Simulation summary

Calculations on mercury telluride [F-43m] with PBEsol yield a computed band gap of 0.00 eV. Experimentally, it has a band gap of 0 eV (a semimetal, at an unstated temperature).
Calculations on the (001) surface of Sr2LaSi4 [Immm] with r²SCAN yield a surface energy σ of 0.43 J m-2.